Computed values

Experiment gives unstrained TaN (ε, hexagonal, P-62m) a band gap of 0 eV (a metal, no gap). Calculations on TaN (space group P-62m) (-1.5% biaxial strain in the (0001) plane) with AM05 yield a calculated band gap of 0.00 eV.
Experiment gives BiSBr (Pnma) a volume of 26.00 Å³/atom (diffraction). With DFT-LDA, we obtain for demicheleite-(Br) (BiSBr) (space group Pnma) a volume of 25.9 Å3/atom.
With LDA+SOC, we obtain for WMoN₂ (tungsten molybdenum nitride) (space group No. 187) ((0001) plane strained biaxially by +2.4%) an electronic DOS in a window of about ±0.4 eV centered on the Fermi energy of 0.461 states/eV per atom.
With PBE+D3(BJ), we obtain for Ti2Pt3Se10 (space group P-3m1) (remark: doubtful) an electronic DOS in a window of about ±0.4 eV centered on the Fermi energy of 0.305 states/eV per atom.
Calculations on SiTiN₂ (space group No. 166) (at 15 GPa) with DFT (r2SCAN) yield an electronic DOS in a window of about ±0.2 eV centered on the Fermi energy of 0.140 states/eV per atom.
In the lab, BaSrTi2O6 (alloy, Pm-3m) shows a smallest direct gap of 3.96 eV (film, optical transmittance). With GW (G0W0 from PBE), we obtain for BaSrTi2O6 (space group P4mm) a calculated minimum direct energy gap of 3.866 eV.
Calculations on 2H-TaS₂ (at 6 GPa) with r2SCAN+D3(BJ)-ATM yield a wavenumber of the lowest-lying optical phonon at the Brillouin zone centre (negative if imaginary) of 27.99 1/cm.
Calculations on Sn₂GeSi (space group No. 115) with DFT-LDA yield a Voigt–Reuss–Hill shear modulus of 41.13 GPa, a polycrystalline Young's modulus (Hill) of 100.8 GPa, an elastic stiffness constant C11 of 122.4 GPa, an elastic stiffness constant C12 of 20.11 GPa and an elastic stiffness constant C13 of 41.38 GPa.
Calculations on ScZnAlO₄ (scandium zinc aluminum oxide) (space group No. 160) with DFT (PBEsol) (remark: without LO-TO splitting) yield a highest phonon wavenumber at q = 0 (without LO–TO splitting) of 693 1/cm.
Calculations on Pb₃S₂Se (space group No. 164) (+1.5% strain applied along the [0001] axis) with PBEsol0 yield a calculated band gap of 1.15 eV.
Calculations on TiSiO4 (space group I41md) (-0.75% biaxial strain in the (100) plane) with DFT (PBEsol) yield a hole effective mass (harmonic mean over directions) of 1.628 m_0.
Calculations on Ti₂NbCN₂ (space group No. 156) with DFT (PBEsol) yield a cell length a of 3.037 Å, a c of 7.442 Å, a density of 6.385 g/cc and an average nearest-neighbour interatomic distance of 2.125 Å.
With DFT (PBEsol), we obtain for Ag₂HgO₂ (silver mercury oxide) (space group No. 139) (using the K₂HgO₂ cell parameters) (remark: doubtful) an electronic DOS in a window of about ±0.2 eV centered on the Fermi energy of 0.223 states/eV per atom.
Calculations on PtMoSe₂Te₂ (space group No. 156) with PBE+D3(BJ) yield an electronic DOS in a window of about ±0.2 eV centered on the Fermi energy of 0.469 states/eV per atom, a Voigt–Reuss–Hill shear modulus of 27.19 GPa, a polycrystalline Young's modulus (Hill) of 68.28 GPa, an elastic stiffness constant C11 of 104.3 GPa, an elastic stiffness constant C12 of 30.40 GPa and an elastic stiffness constant C13 of 26.96 GPa.
Calculations on a nanosheet of Hf₃TiSSe₇ (isotropic in-plane strain of +2%) with DFT (PBEsol) yield an average nearest-neighbour interatomic distance of 2.595 Å, a vertical height h between the lowest and highest atoms of 3.179 Å, a shortest Hf–neighbor distance in the first coordination shell of 2.532 Å and a longest center-to-vertex distance in the Hf coordination polyhedron of 2.690 Å.
Calculations on BaSrHfZrO6 (space group P2/m) (at 4 GPa) with DFT (r2SCAN) yield a hole effective mass (harmonic mean over directions) of 1.259 m_0.
With DFT (r2SCAN), we obtain for hcp Au (space group No. 194) a mean carrier speed at the Fermi energy of 13.40 10⁵ m/s.
Calculations on Cd2SeTe (space group P-4m2) with RPBE+D3+SOC yield an energy per atom referenced to the P3m1 structure of -3.43 meV per atom.
Calculations on Zn₃InGaO₆ (zinc indium gallium oxide) (space group No. 160) with DFT (r2SCAN) yield a volume of 11.7 Å3/atom.
In experiments on MgZnO2 (alloy, P63mc), the band gap is 4.5 eV (film). With DFT (PBE), we obtain for MgZnO2 (space group I-42d) (+0.5% biaxial strain in the (100) plane) a calculated minimum direct energy gap of 2.054 eV.
Calculations on RuNi₂Si₆ (ruthenium nickel silicide) (space group No. 164) with SevenNet-0 (machine-learned potential) yield a volume of 14.0 Å3/atom.
In experiments on unstrained CsHgCl3 (Pm-3m), the volume is 32.20 Å³/atom (diffraction). Calculations on cubic CsHgCl3 (space group Pm-3m) (+1.5% uniaxial strain along [110]) with PBEsol+D3 yield a volume of 29.6 Å3/atom.
With PET-MAD-S 1.6 (machine-learned potential), we obtain for a sheet of BiSbTe3 an average in-plane Young's modulus of the sheet of 41.64 N/m.
Calculations on In4P2AsSb (space group Amm2) with PBEsol+D3(BJ) yield a calculated band gap of 0.00 eV.